Computed values

[PET-MAD-S 1.6 (machine-learned potential)] β-NaFeO2-type zinc germanium nitride, +1% equibiaxial strain in (001): strain energy = 2.798 meV per atom, mean in-plane stress σ∥ (positive = tensile) = 3.879 GPa
[PET-OMat-S (machine-learned potential)] TiTa2IrCo8 [Cm], +2% biaxial strain in the (001) plane: strain energy = 13.38 meV per atom, mean in-plane stress σ∥ (positive = tensile) = 8.505 GPa
[optB88-vdW] Ge1 Ir1 Pd3 Si3 [Pm]: cell volume per atom = 15.7 Å³ per atom
[PET-OMat-S (machine-learned potential)] Ca1 S8 Ti4 [R3̄m], uniaxial [112̄0] strain of -2%: cell volume per atom = 21.1 Å³ per atom
[DFT-PBEsol] La2 O6 Pb1 Zr1 [R3̄] (remark: doubtful): electron effective mass = 1.98 mₑ
[TPSS] Zr2VN3 [Immm] (remark: doubtful: it includes the strain energy of another functional's geometry): enthalpy of formation = -1.52 eV per atom
[Stillinger-Weber (force field)] zinc-blende ZnS [F4̄3m], uniaxial [001] strain of +0.8%: strain energy = 0.206 meV per atom, σ_uniaxial (tensile > 0) = 0.418 GPa
[DFT (LDA)] NaCl-type strontium telluride, uniaxial [001] strain of +1.2%: strain energy = 1.350 meV per atom, σ_uniaxial (tensile > 0) = 1.059 GPa
[DFT-PBEsol] Co1 Ru5 [P6̄m2] (remark: doubtful): magnetic moment = 0.19 Bohr magnetons per atom
[PBE+rVV10L] Ni1 Pt1 S2 [P3̄m1], using the PdPtS₂ cell parameters: electronic DOS in a window of about ±0.2 eV centered on the Fermi energy = 0.620 states/eV per atom, average vF = 3.137 10⁵ m/s
[revTPSS] siderite (iron carbonate) (remark: doubtful: the run may have ended in a false, metastable or unconverged electronic or spin state): electronic DOS in a window of about ±0.2 eV centered on the Fermi energy = 0.819 states/eV per atom, spin polarization near EF = -100 %
[Tersoff (force field)] Ge9 Si7 [P3m1], +0.5% equibiaxial strain in (101̄0): cell volume per atom = 21.6 Å³ per atom
[DFT-r2SCAN] C1 Ti1 V1 [P3m1]: enthalpy of formation = -0.63 eV per atom
[DFT-PBE] divanadium nitride [R3̄m]: electronic DOS in a window of about ±0.2 eV centered on the Fermi energy = 0.840 states/eV per atom, average vF = 2.906 10⁵ m/s
[LDA (VWN)] Ag1 Mn1 Pb1 Pt1 [P4̄3m]: magnetic moment = 1.07 Bohr magnetons per atom
[DFT-PBEsol] Ge5Si3 [P3m1], -2.4% uniaxial strain along [11-20], other dimensions held: min. optical phonon freq. at Γ (imag. as negative) = 50.36 cm^-1
[EAM (force field)] Ta2 W3 [C2/m]: cell volume per atom = 16.6 Å³ per atom
[PET-OMAD-S (machine-learned potential)] Ag1 Al1 Na4 Sn2 [C2/m], uniaxial [001] strain of +2%: cell volume per atom = 26.3 Å³ per atom
[SCAN] rock-salt lanthanum nitride [Fm3̄m]: cell volume per atom = 18.5 Å³ per atom; vs lab value: volume = 18.62 Å³/atom (diffraction)
[DFT-PBEsol] Cr1 Fe2 [Fmmm] (remark: not the ground state): cell volume per atom = 10.9 Å³ per atom
[DFT-r2SCAN] Mn1 Ni5 Pd1 Pt1 [Pmmm]: magnetic moment = 1.02 Bohr magnetons per atom
[DFT (LDA)] tetragonal zirconium dioxide: min. optical phonon freq. at Γ (imag. as negative) = 143.0 cm^-1, mean high-frequency relative permittivity = 5.596, directionally averaged long-wavelength refractive index = 2.365, optical anisotropy Δn (ne − no) = -0.110; vs lab value: electronic permittivity = 4.9 (tetragonal, average over directions); ZrO2 (phase not stated): size of the birefringence = 0.07; ZrO2 (tetragonal, P42/nmc): refractive index = 2.05 (film, visible region, approximate)
[RPBE] hafnium silicate [F4̄3m]: enthalpy of formation = -2.87 eV per atom; vs lab value: HfSiO4 (I41/amd): formation enthalpy = -2050 kJ/mol (powder, 298 K, drop solution calorimetry)
[DFT (LDA)] Tl2ZnHfS4 [C2/m]: electron effective mass = 0.68 mₑ